compound & symmetry & case & functional & calculated E$_{gap}$ [eV] & experiment \\
\hline
Sr2Os4GeP3 & Amm2 & - & r2SCAN+rVV10 & 0.00 & - \\
H$_{8}$NC$_{3}$Cl & P2$_{1}$/c & +2.4% uniaxial strain along [010], other dimensions held & PBEsol+D3 & 5.77 & - \\
Hf2NbSe3Te3 & P3m1 & - & v2-sregTM & 0.00 & - \\
Sc$_{6}$WO$_{12}$ & R$\bar{3}$ & at 1.5 GPa & HSE06 & 4.20 & - \\
stannite-type Cu$_{2}$HgSnS$_{4}$ & - & -3% biaxial strain in the (001) plane, other dimensions held & r2SCAN-L & 0.00 & unstrained Cu2HgSnS4 (I-42m): band gap = 0.9 eV (powder, diffuse reflectance) \\
BeCu$_{2}$TiTe$_{4}$ & I$\bar{4}$ & - & HSE06 & 1.23 & - \\
KGaSiS$_{4}$ & I$\bar{4}$ & - & PBEsol & 3.02 & - \\
URhAl & P$\bar{6}$2m & +0.75% uniaxial strain along [0001] & HSE06 & 0.00 & unstrained URhAl (P-62m): band gap = 0 eV (a metal, no gap) \\